Relaxed structures from a DFT study of Co on Al's site in Y3Al5O12 (Ia-3d)

They can include metastable forms and reference structures, such as a clean host or a free molecule. Learned potentials proposed many of the starting structures, and made any amorphous part.

A periodic cell (Al19CoO48Y12, charge +4, net moment 4 μB), relaxed in DD-RSH-CAM with forces of up to 0.18 eV/Å left:
80
Lattice="6.0052 6.0052 -6.0052 6.0052 6.0052 6.0052 6.0052 -6.0052 -6.0052" pbc="T T T"
O 11.515 -0.355 -10.369
Al 10.367 -0.233 -8.901
O 13.166 2.326 -8.693
O 9.44 1.175 -8.493
Al 11.997 2.977 -7.535
O 8.473 3.348 -7.252
O 7.782 -0.291 -6.603
O 11.421 1.79 -6.381
O 12.595 4.224 -6.41
O 6.563 -4.11 -6.187
Y 9.088 1.5 -6.067
Al 9.079 4.51 -6.073
Y 14.842 4.501 -6.064
Al 8.961 -1.464 -6.006
O 6.523 1.935 -5.66
O 13.83 6.465 -5.475
O 10.242 -0.398 -5.449
O 7.889 5.632 -5.415
O 5.386 4.448 -5.136
O 8.414 -2.579 -4.767
O 14.337 2.632 -4.827
O 9.659 3.373 -4.825
Y 12.038 3.053 -4.594
Y 6.122 -2.669 -4.44
Al 6.006 2.915 -4.345
O 11.666 5.448 -4.254
O 6.366 -0.441 -4.212
O 12.313 0.604 -4.202
O 8.694 1.249 -3.65
O 9.354 7.24 -3.579
O 15.172 4.712 -3.537
O 13.251 8.408 -3.378
O 4.702 2.402 -3.333
Al 8.923 3.078 -3.209
O 7.19 3.507 -3.199
Y 10.462 -0.165 -3.098
Al 3.066 -3.002 -3.032
Y 4.481 0.049 -2.954
Al 7.512 0.101 -2.993
Al 14.871 2.942 -3.009
Al 10.51 6.027 -3.048
Y 13.474 6.07 -3.035
Al 9.012 8.998 -3.007
Y 7.536 5.981 -2.946
O 4.825 -2.353 -2.65
O 13.038 3.469 -2.65
O 9.36 4.794 -2.507
O 8.565 -1.215 -2.447
O 2.572 1.193 -2.394
O 10.514 2.387 -2.167
O 6.408 0.728 -1.78
O 5.623 5.409 -1.774
O 11.629 6.644 -1.824
Y 12.062 8.94 -1.598
O 9.291 2.526 -1.407
Y 5.741 3.062 -1.442
Al 12.006 3.082 -1.347
O 3.492 3.378 -1.211
O 9.631 8.715 -1.193
O 4.252 -0.324 -0.629
O 10.241 0.199 -0.636
O 7.812 6.372 -0.615
O 11.419 4.341 -0.329
Al 6.006 0.073 -0.033
Y 9.081 4.573 0.048
Al 6.027 6.019 -0.007
Al 11.989 6.118 -0.014
Al 9.004 7.538 -0.02
Al 9.225 1.402 0.081
Y 3.02 1.516 0.077
O 6.699 4.159 0.305
O 5.362 1.826 0.379
O 10.208 6.42 0.581
O 9.691 2.63 1.203
Al 6.055 3.006 1.478
O 8.673 4.793 2.354
O 4.815 3.588 2.609
Al 7.522 5.994 2.919
O 6.4 5.295 4.128
Co 6.143 6.048 5.777

A periodic cell (Al19CoO48Y12, charge +2, net moment 2 μB), relaxed in DD-RSH-CAM with forces of up to 0.13 eV/Å left:
80
Lattice="6.0052 6.0052 -6.0052 6.0052 6.0052 6.0052 6.0052 -6.0052 -6.0052" pbc="T T T"
O 11.495 0.656 -10.176
Al 10.417 -0.042 -8.869
O 13.209 2.366 -8.672
O 9.327 1.209 -8.377
Al 12.005 2.979 -7.524
O 8.406 3.382 -7.229
O 7.785 -0.352 -6.584
O 6.652 -4.096 -6.35
O 11.416 1.782 -6.385
O 12.593 4.199 -6.386
Al 9 -1.486 -6.006
Y 9.015 1.509 -6.016
Al 9.009 4.497 -6.004
Y 14.883 4.491 -6.046
O 6.578 1.835 -5.677
O 10.229 -0.358 -5.436
O 7.762 5.634 -5.398
O 13.788 6.37 -5.416
O 8.429 -2.61 -4.779
O 14.425 2.643 -4.806
O 9.589 3.362 -4.792
Y 6.062 -2.843 -4.502
Y 11.996 2.988 -4.514
Al 6.049 2.856 -4.393
O 6.368 -0.559 -4.212
O 12.379 0.593 -4.246
O 11.645 5.404 -4.23
O 8.64 1.201 -3.601
O 15.388 4.781 -3.593
O 9.377 7.207 -3.594
O 13.223 8.425 -3.399
O 4.799 2.356 -3.307
O 7.23 3.578 -3.341
Y 10.498 -0.041 -3.103
Al 3.024 -2.992 -3.013
Y 4.49 0.004 -2.976
Al 7.508 0.003 -2.987
Al 9.036 2.972 -2.986
Al 14.996 2.989 -3.001
Al 10.529 6.005 -3.023
Y 13.49 5.983 -3.025
Y 7.607 5.969 -2.921
O 13.214 3.619 -2.666
O 4.804 -2.4 -2.644
O 10.815 2.39 -2.629
O 8.641 -1.215 -2.403
O 2.613 1.208 -2.408
O 9.393 4.795 -2.414
O 6.372 0.583 -1.779
O 5.685 5.441 -1.827
O 11.66 6.619 -1.822
Y 12.062 8.953 -1.605
Y 6.02 2.976 -1.471
Al 12.013 3.052 -1.518
O 8.441 2.63 -1.195
O 3.585 3.384 -1.211
O 9.635 8.668 -1.21
O 4.19 -0.352 -0.583
O 7.832 6.371 -0.607
O 10.249 0.334 -0.475
O 11.412 4.256 -0.383
Co 12.094 0.088 -0.15
Al 5.984 -0.001 -0.001
Y 3.033 1.536 0.007
Al 9.003 1.504 0.032
Y 9.034 4.503 0.02
Al 6.03 6.022 -0.009
Al 11.998 6.026 -0.024
Al 9.038 7.517 -0.002
O 6.599 4.223 0.344
O 5.405 1.795 0.358
O 11.308 10.106 0.5
O 10.236 6.383 0.586
O 9.63 2.624 1.226
Al 6.005 3.012 1.47
O 8.658 4.793 2.383
O 4.798 3.584 2.614
Al 7.52 6.005 2.947
Al 3.018 2.993 2.993
O 6.363 5.346 4.118

A periodic cell (Al19CoO48Y12, charge +2, net moment 6 μB), relaxed in DD-RSH-CAM with forces of up to 0.12 eV/Å left:
80
Lattice="6.0052 6.0052 -6.0052 6.0052 6.0052 6.0052 6.0052 -6.0052 -6.0052" pbc="T T T"
O 11.468 0.712 -10.188
Al 10.422 -0.037 -8.875
O 13.221 2.37 -8.663
O 9.326 1.204 -8.378
Al 12.007 2.979 -7.525
O 8.408 3.381 -7.226
O 7.787 -0.35 -6.585
O 6.646 -4.103 -6.354
O 11.419 1.78 -6.387
O 12.588 4.203 -6.39
Y 14.87 4.488 -6.068
Al 9.002 -1.486 -6.009
Y 9.013 1.511 -6.013
Al 8.998 4.501 -5.997
O 6.581 1.85 -5.681
O 10.228 -0.357 -5.433
O 7.751 5.644 -5.373
O 13.783 6.368 -5.415
O 8.428 -2.612 -4.782
O 14.428 2.644 -4.813
O 9.588 3.366 -4.791
Y 6.076 -2.844 -4.504
Y 12.003 2.988 -4.519
Al 6.052 2.865 -4.392
O 6.371 -0.555 -4.216
O 12.379 0.588 -4.237
O 11.649 5.401 -4.23
O 8.642 1.201 -3.599
O 15.414 4.774 -3.616
O 9.382 7.204 -3.596
O 13.223 8.419 -3.401
O 4.801 2.355 -3.314
O 7.235 3.572 -3.333
Y 10.504 -0.043 -3.087
Al 3.024 -2.997 -3.01
Y 4.495 -0.002 -2.976
Al 7.506 0.004 -2.988
Al 9.036 2.975 -2.986
Al 10.534 6.002 -3.024
Y 13.497 5.976 -3.03
Al 9.021 8.996 -3.013
Y 7.618 5.975 -2.9
O 13.223 3.62 -2.669
O 4.807 -2.403 -2.647
O 10.818 2.399 -2.637
O 8.637 -1.217 -2.41
O 2.615 1.201 -2.415
O 9.401 4.796 -2.407
O 6.372 0.583 -1.778
O 5.686 5.441 -1.831
O 11.666 6.618 -1.823
Y 12.051 8.938 -1.618
Y 6.02 2.981 -1.471
Al 12.017 3.051 -1.521
O 8.442 2.632 -1.192
O 3.585 3.386 -1.217
O 9.634 8.659 -1.22
O 4.181 -0.352 -0.578
O 7.831 6.368 -0.603
O 10.221 0.328 -0.523
O 11.415 4.254 -0.383
Co 12.052 0.078 -0.111
Al 5.98 0 0
Y 3.022 1.536 0.003
Al 9 1.496 0.024
Y 9.033 4.5 0.022
Al 6.029 6.019 -0.004
Al 12.002 6.026 -0.025
Al 9.038 7.516 -0.005
O 6.598 4.222 0.344
O 5.401 1.794 0.357
O 10.238 6.383 0.582
O 11.327 10.173 0.553
O 9.641 2.603 1.227
Al 6.004 3.011 1.468
O 8.659 4.787 2.384
O 4.794 3.581 2.61
Al 7.513 5.992 2.96
Al 8.997 8.989 2.997
O 6.36 5.331 4.14

A periodic cell (Al19CoO48Y12, charge -1, net moment 3 μB), relaxed in DD-RSH-CAM:
80
Lattice="6.0052 6.0052 -6.0052 6.0052 6.0052 6.0052 6.0052 -6.0052 -6.0052" pbc="T T T"
O 11.638 0.706 -10.078
Al 10.506 0.019 -8.957
O 13.233 2.435 -8.642
O 9.342 1.211 -8.384
Al 12.014 3.004 -7.518
O 8.444 3.378 -7.205
O 7.793 -0.386 -6.595
O 6.716 -4.067 -6.379
O 11.425 1.787 -6.392
O 12.591 4.208 -6.368
Al 9.01 -1.51 -6.005
Al 6.006 0 -6.007
Y 8.996 1.493 -6.007
Al 9.062 4.499 -5.99
Y 15.034 4.509 -6.018
O 6.629 1.768 -5.645
O 10.215 -0.362 -5.424
O 13.78 6.367 -5.385
O 7.94 5.632 -5.306
O 8.442 -2.633 -4.784
O 14.429 2.643 -4.794
O 9.634 3.335 -4.798
Y 6.017 -3.022 -4.511
Al 5.988 2.95 -4.502
Y 12.013 2.99 -4.511
O 6.368 -0.58 -4.209
O 12.373 0.621 -4.239
O 11.627 5.419 -4.22
O 8.65 1.214 -3.59
O 15.393 4.808 -3.57
O 9.377 7.227 -3.573
O 7.204 3.569 -3.382
O 13.225 8.423 -3.364
O 4.797 2.377 -3.337
Al 3.004 -3.002 -3.004
Y 4.51 0 -2.992
Al 7.518 -0.001 -3.005
Y 10.514 -0.011 -2.987
Al 3.004 3.003 -3.004
Al 9.009 3.003 -3.004
Y 7.506 6.016 -3.021
Al 10.501 6.007 -3.004
Y 13.507 6.006 -3.016
O 13.222 3.629 -2.671
O 4.794 -2.417 -2.645
O 10.815 2.437 -2.627
O 8.641 -1.221 -2.436
O 2.626 1.199 -2.438
O 9.369 4.792 -2.419
O 6.391 0.587 -1.789
O 5.645 5.385 -1.769
O 11.65 6.586 -1.799
Y 6.006 3.016 -1.497
Al 12.031 3.056 -1.507
Y 12.002 9.027 -1.499
O 8.385 2.671 -1.211
O 3.59 3.363 -1.215
O 9.576 8.639 -1.225
O 10.078 0.373 -0.702
O 4.238 -0.362 -0.624
O 7.803 6.368 -0.584
O 11.389 4.238 -0.363
Co 0.001 0 -0.002
Al 6.007 0 -0.002
Y 2.985 1.496 0.009
Al 8.957 1.506 -0.019
Y 9.022 4.513 -0.003
Al 6.007 6.005 -0.001
Al 9.008 7.517 -0.004
O 5.427 1.798 0.359
O 6.594 4.219 0.384
O 11.302 10.072 0.37
O 10.225 6.392 0.586
O 9.575 2.627 1.196
Al 6.005 3.001 1.509
O 8.676 4.795 2.375
O 4.785 3.571 2.633
Al 7.512 5.987 2.948
Al 3.004 3.003 3.001
O 6.381 5.3 4.07

A periodic cell (Al19CoO48Y12, charge -2, net moment 2 μB), relaxed in DD-RSH-CAM:
80
Lattice="6.0052 6.0052 -6.0052 6.0052 6.0052 6.0052 6.0052 -6.0052 -6.0052" pbc="T T T"
O 11.614 0.77 -9.996
Al 10.497 0.02 -8.93
O 13.238 2.452 -8.649
O 9.322 1.206 -8.365
Al 12.016 3.005 -7.529
O 8.456 3.381 -7.203
O 7.789 -0.404 -6.592
O 6.777 -3.988 -6.404
O 11.428 1.782 -6.411
O 12.583 4.206 -6.369
Al 9.011 -1.522 -6.002
Al 6.007 0 -6.007
Y 8.991 1.488 -6.003
Al 9.089 4.491 -5.987
Y 15.079 4.53 -6.011
O 6.652 1.758 -5.643
O 10.212 -0.362 -5.436
O 13.769 6.37 -5.361
O 8.023 5.608 -5.237
O 8.459 -2.641 -4.781
O 14.432 2.65 -4.791
O 9.655 3.315 -4.802
Y 6.01 -3.067 -4.532
Al 5.986 2.923 -4.493
Y 12.016 2.985 -4.519
O 6.37 -0.57 -4.208
O 12.375 0.646 -4.249
O 11.607 5.422 -4.226
O 8.657 1.216 -3.587
O 15.393 4.809 -3.558
O 9.37 7.231 -3.555
O 7.203 3.556 -3.383
O 13.228 8.425 -3.357
O 4.801 2.358 -3.317
Y 7.482 6.008 -3.069
Al 3.004 -3.002 -3.004
Y 4.519 -0.003 -2.987
Al 7.529 -0.005 -3.007
Al 3.004 3.003 -3.004
Al 9.009 3.003 -3.004
Al 10.49 6.01 -3.002
Y 13.499 6.009 -3.022
Y 10.536 -0.003 -2.939
O 4.791 -2.42 -2.652
O 13.217 3.648 -2.692
O 10.816 2.449 -2.626
O 8.648 -1.226 -2.453
O 2.625 1.197 -2.451
O 9.362 4.789 -2.422
O 6.411 0.584 -1.783
O 5.642 5.36 -1.759
O 11.648 6.576 -1.801
Y 6.003 3.021 -1.49
Al 12.032 3.083 -1.517
Y 12.009 9.073 -1.477
O 8.364 2.69 -1.207
O 3.586 3.356 -1.218
O 9.559 8.647 -1.228
O 9.995 0.397 -0.771
O 4.25 -0.364 -0.647
O 7.806 6.368 -0.573
O 11.366 4.248 -0.366
Co 0.002 0.001 -0.001
Al 6.007 0 -0.002
Y 2.94 1.475 0.002
Al 8.93 1.515 -0.022
Y 9.027 4.518 -0.006
Al 6.007 6.006 -0.002
Al 9.007 7.528 -0.006
O 5.435 1.8 0.361
O 6.591 4.223 0.402
O 11.242 9.994 0.395
O 10.23 6.409 0.583
O 9.563 2.624 1.195
Al 6.002 3 1.521
O 8.696 4.8 2.356
O 4.781 3.554 2.64
Al 7.521 5.986 2.922
Al 3.004 3.003 3.001
O 6.403 5.236 3.987

A periodic cell (Al19CoO48Y12, charge +4, net moment 6 μB), relaxed in DD-RSH-CAM with forces of up to 0.19 eV/Å left:
80
Lattice="6.0052 6.0052 -6.0052 6.0052 6.0052 6.0052 6.0052 -6.0052 -6.0052" pbc="T T T"
O 11.66 0.665 -10.14
Al 9.017 -2.982 -9
Al 10.5 -0.005 -8.972
O 13.225 2.43 -8.605
O 9.349 1.196 -8.421
Al 11.99 3.001 -7.486
O 8.425 3.326 -7.21
O 6.627 -4.124 -6.552
O 7.796 -0.392 -6.6
O 12.621 4.211 -6.377
O 11.375 1.803 -6.343
Al 8.976 4.608 -6.217
Y 8.995 1.415 -6.113
Al 8.99 -1.517 -5.983
Al 6.022 -0.016 -5.987
Al 11.994 -0.008 -5.996
Y 14.991 4.454 -6.034
Al 12.032 6.002 -6.005
Co 5.918 5.901 -5.859
O 6.623 1.737 -5.623
O 7.767 5.708 -5.618
O 10.208 -0.382 -5.397
O 13.8 6.322 -5.364
O 8.405 -2.655 -4.773
O 14.431 2.62 -4.794
O 9.531 3.576 -4.809
Al 6.014 2.928 -4.476
Y 12.161 2.957 -4.547
Y 6.022 -2.914 -4.405
O 6.369 -0.589 -4.184
O 12.367 0.583 -4.216
O 11.557 5.33 -4.246
O 8.659 1.274 -3.639
O 15.409 4.788 -3.595
O 9.367 7.186 -3.581
O 13.234 8.408 -3.354
O 4.779 2.378 -3.342
O 7.214 3.575 -3.344
Y 10.457 0.036 -3.092
Al 9.005 -2.982 -2.992
Al 7.52 0.039 -3.011
Y 4.542 0.053 -2.984
Al 8.976 3.031 -3.023
Al 10.486 5.956 -2.995
Y 13.503 5.977 -3.033
Al 15.009 8.99 -3.003
Y 7.5 6.085 -2.868
O 10.768 2.491 -2.726
O 13.233 3.646 -2.677
O 4.791 -2.421 -2.636
O 8.663 -1.169 -2.431
O 2.583 1.237 -2.372
O 9.332 4.746 -2.343
O 6.459 0.679 -1.764
O 5.625 5.42 -1.756
O 11.64 6.533 -1.796
Al 11.944 3.175 -1.622
Y 5.883 3.076 -1.484
Y 11.954 8.83 -1.496
O 8.408 2.451 -1.228
O 3.601 3.365 -1.188
O 9.599 8.628 -1.235
O 4.255 -0.33 -0.66
O 10.243 0.343 -0.578
O 7.79 6.391 -0.571
O 11.413 4.186 -0.323
Al 9.027 7.511 -0.011
Al 9.043 1.401 0.143
Y 3.141 1.536 0.084
Y 9.019 4.582 0.097
O 5.429 1.804 0.39
O 6.647 4.215 0.36
O 11.389 10.091 0.359
O 10.223 6.372 0.593
O 9.597 2.653 1.183
Al 6.043 3.025 1.517
O 8.706 4.811 2.394
O 4.835 3.643 2.66
Al 7.591 6.045 2.877
O 6.453 5.271 4.085

A periodic cell (Al19CoO48Y12, charge +4, net moment 4 μB), relaxed in HSE06 with forces of up to 0.13 eV/Å left:
80
Lattice="6.0052 6.0052 -6.0052 6.0052 6.0052 6.0052 6.0052 -6.0052 -6.0052" pbc="T T T"
O 11.501 -0.355 -10.381
Al 10.361 -0.229 -8.899
O 13.162 2.305 -8.695
O 9.444 1.19 -8.484
Al 12.001 2.978 -7.532
O 8.459 3.359 -7.252
O 7.777 -0.298 -6.621
O 11.407 1.791 -6.381
O 12.602 4.231 -6.411
O 6.58 -4.116 -6.189
Y 9.081 1.497 -6.068
Al 9.087 4.52 -6.078
Al 8.957 -1.469 -6.004
Y 14.853 4.497 -6.047
O 6.549 1.922 -5.663
O 13.828 6.472 -5.456
O 10.243 -0.404 -5.441
O 7.9 5.629 -5.383
O 5.357 4.434 -5.15
O 8.4 -2.58 -4.762
O 14.325 2.621 -4.821
O 9.672 3.379 -4.831
Y 12.027 3.061 -4.595
Y 6.109 -2.687 -4.437
Al 6.012 2.909 -4.353
O 11.662 5.436 -4.254
O 6.37 -0.449 -4.211
O 12.301 0.631 -4.195
O 8.694 1.249 -3.666
O 15.165 4.711 -3.553
O 9.351 7.241 -3.586
O 13.256 8.404 -3.377
O 4.697 2.392 -3.343
Al 8.927 3.079 -3.215
O 7.188 3.518 -3.199
Y 10.459 -0.162 -3.091
Al 3.063 -2.994 -3.03
Y 4.485 0.048 -2.959
Al 7.517 0.1 -2.99
Al 14.872 2.939 -3.008
Y 7.531 5.974 -2.962
Al 10.507 6.029 -3.045
Y 13.464 6.072 -3.027
Al 9.008 8.998 -3
O 13.043 3.485 -2.653
O 4.821 -2.336 -2.64
O 9.363 4.79 -2.492
O 8.562 -1.221 -2.43
O 2.56 1.192 -2.37
O 10.521 2.367 -2.181
O 6.42 0.752 -1.775
O 5.624 5.401 -1.774
O 11.621 6.656 -1.815
Y 12.061 8.953 -1.587
O 9.283 2.512 -1.408
Y 5.745 3.056 -1.441
Al 12.006 3.082 -1.352
O 3.497 3.382 -1.22
O 9.651 8.718 -1.187
O 10.236 0.192 -0.667
O 4.258 -0.312 -0.645
O 7.808 6.371 -0.623
O 11.407 4.339 -0.332
Al 6.012 0.075 -0.028
Y 9.085 4.572 0.031
Al 6.026 6.021 -0.005
Al 11.989 6.113 -0.011
Al 9.003 7.537 -0.023
Al 9.233 1.395 0.092
Y 3.022 1.521 0.08
O 6.717 4.162 0.304
O 5.355 1.828 0.387
O 10.21 6.425 0.6
O 9.72 2.626 1.213
Al 6.054 3.013 1.484
O 8.672 4.797 2.338
O 4.809 3.599 2.613
Al 7.519 5.997 2.908
O 6.409 5.275 4.122
Co 6.158 6.049 5.757

A periodic cell (Al19CoO48Y12, charge +2, net moment 6 μB), relaxed in HSE06 with forces of up to 0.15 eV/Å left:
80
Lattice="6.0052 6.0052 -6.0052 6.0052 6.0052 6.0052 6.0052 -6.0052 -6.0052" pbc="T T T"
O 11.472 0.746 -10.244
Al 10.442 0.004 -8.96
Al 9.01 2.998 -8.925
O 13.234 2.383 -8.639
O 9.335 1.218 -8.342
Al 12.012 2.988 -7.503
O 8.379 3.399 -7.196
O 7.779 -0.372 -6.603
O 6.618 -4.205 -6.379
O 11.405 1.784 -6.367
O 12.612 4.208 -6.374
Al 9.003 -1.496 -6.019
Al 6.003 0.008 -6.003
Al 12.004 0.007 -6.019
Y 8.988 1.5 -5.987
Al 9.014 4.506 -5.983
Y 14.957 4.474 -6.014
Al 12.006 6.002 -6.001
O 6.605 1.796 -5.639
O 10.215 -0.363 -5.412
O 7.77 5.662 -5.357
O 13.801 6.354 -5.413
O 8.415 -2.631 -4.795
O 14.406 2.632 -4.798
O 9.606 3.373 -4.781
Y 6.103 -2.901 -4.487
Al 6.027 2.992 -4.482
Y 12.007 3.003 -4.507
O 6.378 -0.596 -4.209
O 12.379 0.588 -4.232
O 11.643 5.399 -4.215
O 8.641 1.212 -3.593
O 15.366 4.792 -3.608
O 9.378 7.222 -3.614
O 4.794 2.405 -3.373
O 7.229 3.616 -3.353
O 13.246 8.414 -3.382
Y 10.49 -0.016 -3.079
Y 4.521 0.006 -2.998
Al 7.506 0.004 -2.987
Al 9.016 3.005 -3
Y 7.529 6.025 -2.961
Al 10.512 6.011 -3.01
Y 13.499 5.988 -2.998
Al 9.025 9.008 -2.999
O 4.801 -2.405 -2.64
O 10.792 2.391 -2.636
O 13.217 3.602 -2.635
O 8.64 -1.218 -2.401
O 2.644 1.189 -2.41
O 9.363 4.812 -2.39
O 6.368 0.613 -1.782
O 5.647 5.425 -1.829
O 11.642 6.613 -1.791
Y 5.998 3.004 -1.503
Al 11.988 3.027 -1.515
Y 11.998 8.942 -1.52
O 8.427 2.655 -1.168
O 3.612 3.367 -1.216
O 9.634 8.643 -1.206
O 10.214 0.339 -0.677
O 4.2 -0.359 -0.587
O 7.816 6.363 -0.615
O 11.384 4.212 -0.353
Y 3.051 1.522 0.004
Al 8.988 1.452 -0.039
Y 9.008 4.541 -0.021
Al 9.022 7.508 0.002
O 6.613 4.227 0.345
O 5.405 1.797 0.368
O 11.431 10.236 0.374
O 10.224 6.372 0.61
O 9.73 2.453 1.261
Al 6.02 3.017 1.493
O 8.674 4.745 2.353
O 4.808 3.616 2.637
Al 7.553 6.001 2.921
Al 9.003 9.004 2.999
O 6.417 5.388 4.177
Co 6.02 5.988 5.881

A periodic cell (Al19CoO48Y12, charge +2), relaxed in HSE06 with forces of up to 0.18 eV/Å left:
80
Lattice="6.0052 6.0052 -6.0052 6.0052 6.0052 6.0052 6.0052 -6.0052 -6.0052" pbc="T T T"
O 11.513 0.695 -10.29
Al 10.458 -0.01 -8.986
Al 9.009 2.998 -8.919
O 13.23 2.378 -8.64
O 9.36 1.214 -8.369
Al 12.009 2.987 -7.502
O 8.382 3.378 -7.2
O 7.783 -0.362 -6.605
O 6.576 -4.24 -6.372
O 11.408 1.787 -6.356
O 12.608 4.21 -6.378
Al 9.006 -1.493 -6.021
Al 12.005 0.008 -6.007
Y 8.995 1.5 -5.979
Al 8.985 4.509 -5.998
Y 14.967 4.468 -6.014
Al 12.006 5.999 -6.006
O 6.594 1.814 -5.64
O 10.219 -0.364 -5.414
O 7.729 5.671 -5.388
O 13.816 6.349 -5.433
O 8.408 -2.634 -4.803
O 14.401 2.632 -4.799
O 9.589 3.389 -4.786
Y 6.109 -2.898 -4.487
Al 6.029 3.02 -4.489
Y 12.011 3.008 -4.508
O 6.38 -0.592 -4.217
O 12.387 0.572 -4.209
O 11.657 5.399 -4.215
O 8.642 1.215 -3.594
O 15.363 4.79 -3.617
O 9.376 7.214 -3.624
O 4.794 2.419 -3.386
O 13.254 8.409 -3.39
O 7.231 3.621 -3.348
Y 10.505 -0.018 -3.056
Y 4.515 0.004 -3.009
Al 7.509 0.005 -2.992
Al 9.016 3.007 -3.007
Y 7.532 6.016 -2.971
Al 10.518 6.011 -3.013
Y 13.501 5.991 -2.994
Al 9.027 9.004 -3.001
O 10.786 2.392 -2.651
O 4.802 -2.408 -2.647
O 13.217 3.59 -2.623
O 8.643 -1.218 -2.399
O 2.649 1.196 -2.401
O 9.37 4.811 -2.388
O 6.361 0.61 -1.79
O 5.651 5.435 -1.833
O 11.645 6.616 -1.794
Y 5.993 3.001 -1.506
Al 11.975 3.006 -1.518
Y 12.009 8.979 -1.517
O 8.446 2.649 -1.165
O 3.615 3.369 -1.217
O 9.633 8.642 -1.207
O 10.258 0.329 -0.655
O 4.188 -0.361 -0.583
O 7.81 6.368 -0.615
O 11.39 4.2 -0.354
Co 11.995 0.022 -0.022
Al 9.011 1.442 -0.047
Y 3.047 1.519 -0.003
Y 8.993 4.555 -0.027
Al 12.008 6.02 -0.004
Al 9.02 7.509 0.003
O 6.614 4.223 0.337
O 5.407 1.791 0.362
O 11.439 10.275 0.358
O 10.221 6.366 0.608
O 9.729 2.454 1.262
Al 6.022 3.01 1.488
O 8.659 4.746 2.375
O 4.812 3.611 2.633
Al 7.532 5.996 2.989
Al 9.004 9.003 2.997
O 6.382 5.41 4.243

A periodic cell (Al19CoO48Y12, charge +1, net moment 5 μB), relaxed in HSE06 with forces of up to 0.13 eV/Å left:
80
Lattice="6.0052 6.0052 -6.0052 6.0052 6.0052 6.0052 6.0052 -6.0052 -6.0052" pbc="T T T"
O 11.638 0.61 -10.203
Al 10.493 -0.012 -8.981
O 13.222 2.393 -8.646
O 9.37 1.212 -8.403
Al 12.011 2.997 -7.507
O 8.398 3.371 -7.221
O 7.796 -0.364 -6.613
O 6.618 -4.195 -6.381
O 11.406 1.789 -6.372
O 12.617 4.212 -6.375
Al 9.003 -1.5 -6.008
Al 6.007 0 -6.007
Y 9.01 1.496 -6.008
Al 9.038 4.487 -6.019
Y 14.969 4.489 -6.014
O 6.61 1.789 -5.644
O 10.219 -0.367 -5.401
O 7.816 5.632 -5.396
O 13.801 6.368 -5.404
O 8.4 -2.638 -4.796
O 14.409 2.634 -4.797
O 9.616 3.364 -4.795
Y 6.013 -2.956 -4.49
Al 6.019 2.975 -4.488
Y 12.01 3.003 -4.513
O 6.375 -0.605 -4.215
O 12.375 0.603 -4.218
O 11.647 5.4 -4.218
O 8.64 1.21 -3.61
O 15.382 4.791 -3.615
O 9.373 7.216 -3.614
O 4.795 2.396 -3.365
O 7.22 3.614 -3.371
O 13.222 8.402 -3.373
Y 10.494 -0.006 -3.05
Al 3.004 -3.002 -3.004
Y 4.513 0.001 -3.004
Al 7.507 0.001 -2.998
Al 3.004 3.003 -3.004
Al 9.009 3.003 -3.004
Y 7.524 6.012 -2.959
Al 10.512 6.005 -3.01
Y 13.506 6.004 -3.004
O 4.796 -2.397 -2.636
O 10.798 2.392 -2.637
O 13.223 3.61 -2.644
O 8.646 -1.21 -2.395
O 2.637 1.214 -2.394
O 9.378 4.795 -2.398
O 6.371 0.606 -1.79
O 5.644 5.402 -1.791
O 11.644 6.611 -1.794
Y 6.008 3.002 -1.497
Al 11.999 3.031 -1.521
Y 12.005 8.962 -1.519
O 8.402 2.642 -1.214
O 3.61 3.371 -1.212
O 9.618 8.644 -1.213
O 4.218 -0.362 -0.605
O 10.202 0.374 -0.613
O 7.8 6.372 -0.607
O 11.409 4.217 -0.364
Co 0.001 0 -0.002
Al 6.007 0 -0.002
Y 3.05 1.517 0.005
Al 8.981 1.519 0.011
Y 9.009 4.509 0
Al 6.007 6.005 -0.002
Al 9.015 7.506 -0.001
O 5.401 1.793 0.366
O 6.612 4.217 0.362
O 11.4 10.201 0.372
O 10.223 6.369 0.604
O 9.621 2.635 1.213
Al 6.007 3.009 1.499
O 8.649 4.793 2.395
O 4.796 3.613 2.638
Al 3.004 3.003 3.001
Al 7.526 6.018 2.973
O 6.38 5.395 4.194
